DFT results

PET-OMat-S (machine-learned potential) run on ordered MgMnSe₀.₅Te₁.₅ [#115], on the lattice of Mg2Zn2SeTe3 (remark: without LO-TO splitting) finished: top zone-centre optical mode = 302 cm-1
PET-OMat-S (machine-learned potential) run on Co3NiCu8 [P-3m1] (remark: without LO-TO splitting) finished: top zone-centre optical mode = 267 cm-1
HSE run on Zn₃Al [#44] (remark: without LO-TO splitting) finished: top zone-centre optical mode = 275 cm-1
GGA-PBEsol run on YCuInAl₄ [#123] (remark: without LO-TO splitting) finished: top zone-centre optical mode = 345 cm-1
r²SCAN run on YNb2Ni2 [I4/mmm] (remark: without LO-TO splitting) finished: top zone-centre optical mode = 243 cm-1
rev-vdW-DF2 run on 2H-SnS₂ (remark: without LO-TO splitting) finished: top zone-centre optical mode = 327 cm-1; vs measured: highest zone-centre phonon 339 cm⁻¹ (single crystal, room-temperature far-infrared reflectivity)
GGA-PBEsol run on Hf4RhZn [P4/mmm], +1% biaxial strain in the (001) plane (remark: without LO-TO splitting) finished: top zone-centre optical mode = 173 cm-1
PET-OMAD-S+D3(BJ) (machine-learned potential) run on InAsS₃ [#12], on the lattice of InSbS3 (remark: without LO-TO splitting) finished: top zone-centre optical mode = 325 cm-1
PET-OMat-S (machine-learned potential) run on TaMn4Rh [F-43m] (remark: without LO-TO splitting) finished: top zone-centre optical mode = 288 cm-1
HISS run on MoFe₃Si₂ [#123], +1.6% uniaxial strain along [001] (remark: without LO-TO splitting) finished: top zone-centre optical mode = 484 cm-1
GGA-PBEsol run on MoPtNi₂ [#119] (remark: without LO-TO splitting) finished: top zone-centre optical mode = 252 cm-1
r²SCAN run on HfNbO4 [I41md] (remark: without LO-TO splitting) finished: top zone-centre optical mode = 725 cm-1
GGA-PBEsol run on vacancy-ordered double perovskite Rb₂SnCl₆ (remark: without LO-TO splitting) finished: top zone-centre optical mode = 300 cm-1; vs measured: highest zone-centre phonon 318.2 cm⁻¹ (single crystal, 295 K, Raman)
GGA-PBEsol run on CdInGaSe₂Te₂ [#5], at 1 GPa (remark: without LO-TO splitting) finished: top zone-centre optical mode = 239 cm-1
rVV10 run on Y₃Si₂ [#166] (remark: without LO-TO splitting) finished: top zone-centre optical mode = 280 cm-1
r²SCAN run on PdNi₂Sn₄ [#166] (remark: without LO-TO splitting) finished: top zone-centre optical mode = 213 cm-1
SevenNet-l3i5 (machine-learned potential) run on MgHe2TiF6 [Fm-3m] (remark: without LO-TO splitting) finished: top zone-centre optical mode = 646 cm-1
GGA-PBEsol run on L12 TaRh3 [Pm-3m], +2.25% shear strain between [110] and [001] (remark: without LO-TO splitting) finished: top zone-centre optical mode = 240 cm-1
WC run on FeSi [Pm-3m] (remark: without LO-TO splitting) finished: top zone-centre optical mode = 322 cm-1; vs measured: FeSi (cubic B20, P213): highest zone-centre phonon 454 cm⁻¹ (single crystal, 4 K, far-infrared reflectivity)
r²SCAN run on CuAl₃P₂S₂ [#115] (remark: without LO-TO splitting) finished: top zone-centre optical mode = 488 cm-1
r²SCAN run on SrBiS2Cl [C2/m], on the lattice of CaBiS2Cl (remark: without LO-TO splitting) finished: top zone-centre optical mode = 308 cm-1
PET-OMat-S (machine-learned potential) run on TiCrRu₅Ir [#38], at 8 GPa (remark: without LO-TO splitting) finished: top zone-centre optical mode = 245 cm-1
r²SCAN run on ordered Na₃InAs₁.₅P₀.₅ [#8] (remark: without LO-TO splitting) finished: top zone-centre optical mode = 268 cm-1
r²SCAN run on Ti₃Cu [#71] (remark: without LO-TO splitting) finished: top zone-centre optical mode = 296 cm-1
SevenNet-0 (machine-learned potential) run on Ti₂NbPt [#225] (remark: without LO-TO splitting) finished: top zone-centre optical mode = 161 cm-1
SevenNet-l3i5 (machine-learned potential) run on FeIr₄ [#166] (remark: without LO-TO splitting) finished: top zone-centre optical mode = 353 cm-1
PET-OMat-S (machine-learned potential) run on Al4PAs3 [Pmm2] (remark: without LO-TO splitting) finished: top zone-centre optical mode = 405 cm-1
PET-OMAD-S (machine-learned potential) run on YInCu [#107] (remark: without LO-TO splitting) finished: top zone-centre optical mode = 157 cm-1
r2SCAN+D3(BJ) run on SrBi₂TiO₆ [#146], at 4 GPa (remark: without LO-TO splitting) finished: top zone-centre optical mode = 660 cm-1
r²SCAN run on In5Ga2P5As2 [R3m], +0.75% biaxial strain in the (0001) plane (remark: without LO-TO splitting) finished: top zone-centre optical mode = 363 cm-1
HSE run on Sr4CdHgAs4 [Cm], -0.5% biaxial strain in the (001) plane (remark: without LO-TO splitting) finished: top zone-centre optical mode = 183 cm-1
LDA run on GaGeP [#156] (remark: without LO-TO splitting) finished: top zone-centre optical mode = 379 cm-1